DFT results

crystal & space group & method & volume [Å³/atom] & expt. \\
\hline
L21 Co$_2$MnGe & - & BEEF-vdW & 11.9 & - \\
corundum-type Ti2O3 & R-3c & vdW-DF3-opt2 & 10.3 & volume 10.44 Å³/atom (diffraction) \\